[r2SCAN] MgZnP in C2/m (remark: without LO-TO splitting): highest zone-center phonon frequency = 339 cm⁻¹
[r2SCAN] orthorhombic Al3PtNb2 in Cmmm, (001)-plane biaxial strain: -1% (remark: without LO-TO splitting): highest zone-center phonon frequency = 354 cm⁻¹
[PBEsol] wurtzite ZnTe in P63mc, -2.4% biaxial strain in the (10-10) plane (remark: without LO-TO splitting): highest zone-center phonon frequency = 194 cm⁻¹ [experiment: unstrained ZnTe (zinc blende, F-43m): highest zone-centre phonon = 177 cm⁻¹ (single crystal, 300 K, off-resonance Raman)]
[PET-OMAD-S (machine-learned potential)] tetragonal RuTaN in P4/nmm (remark: without LO-TO splitting): highest zone-center phonon frequency = 588 cm⁻¹